Computed values

| compound | space group | theory | remark | net spin moment [Bohr magnetons per atom] | expt. |
|---|---|---|---|---|---|
| RbF3 | R-3m, no. 166 | DFT-HSE06 | - | 0.00 | - |
| LiBaSb | Amm2, no. 38 | HSEsol | - | 0.00 | - |
| Ti3Ru3Ge2P | P-62m, no. 189 | DFT-r2SCAN | - | 0.00 | - |
| K4Zr3Sn2S10 | P-1, no. 2 | r2SCAN+rVV10 | - | 0.00 | - |
| Rb4AgAu3 | Im-3m, no. 229 | DFT-r2SCAN | - | 0.00 | - |
| CaCl2-type CaBr2 | - | r2SCAN+rVV10 | - | 0.00 | - |
| Fe2Se3 | Cmc21 | DFT-r2SCAN | - | 0.00 | - |
| Nb5SiB3 | I4/mcm, no. 140 | DFT-PBE | - | 0.00 | - |
| K2OsNCl5 | I4mm | DFT-PBE | - | 0.00 | - |
| La4Te3I2 | P-3m1, no. 164 | vdW-DF3-opt2 | - | 0.00 | - |
| PdSiBr7 | P-1, no. 2 | DFT-r2SCAN | the magnetic order is undecided | 0.11 | - |
| BaCl2·2H2O | P4/nmm, no. 129 | DFT-r2SCAN | - | 0.00 | - |
| RbFe(O2)(S2O6) | P2/m, no. 10 | r2SCAN+U | - | 0.00 | - |
| Sc2TiB5C | Amm2, no. 38 | r2SCAN+rVV10 | - | 0.00 | - |
| MgNi | P4/mmm, no. 123 | DFT-PBE | - | 0.00 | - |
| cubic EuTiO3 | - | DFT-PBE | - | 0.00 | EuTiO3 (perovskite, slightly tetragonal at low temperature, I4/mcm): saturation moment per atom = 1.346 μB (powder, SQUID magnetometry) |
| Li3CrO4(OH) | R3m, no. 160 | r2SCAN+rVV10 | - | 0.00 | - |
| CaCdGe | P6_3mc, no. 186 | DFT-PBE | - | 0.00 | - |
| BiN | P4/nmm, no. 129 | r2SCAN+D4 | - | 0.00 | - |
| Te2Br | Pmmn, no. 59 | DFT-r2SCAN | - | 0.00 | - |
| Ca4Fe3TaO12 | P-1 | r2SCAN+U | - | 0.65 | - |
| cubic Cs2NaFeF6 | Fm-3m, no. 225 | DFT-PBE | - | 0.00 | - |
| Tl4(OCN)Cl3 | P4mm | DFT-r2SCAN | - | 0.00 | - |
| TaTeSe | C2/m, no. 12 | r2SCAN+D4 | - | 0.00 | - |
| Li2PrSb2 | P4/nmm | r2SCAN+rVV10 | 4f moments left out | 0.00 | - |
| Cs9I4Cl5 | I4/mmm, no. 139 | DFT-PBE | - | 0.00 | - |
| KLiGeF6 | P6_3mc, no. 186 | HSEsol | - | 0.00 | - |
| Pd3Pb2S2 | Pmna, no. 53 | DFT-PBE | - | 0.00 | - |
| RaCd2As2 | I4/mmm | DFT-HSE06 | - | 0.00 | - |
| FeCoAs | P-62m, no. 189 | DFT-PBE | - | 0.73 | - |
| FeNb2O6 | P4_2/mnm, no. 136 | DFT-r2SCAN | - | 0.00 | - |
| CoScAlO4 | R3m, no. 160 | r2SCAN+U | - | 0.00 | - |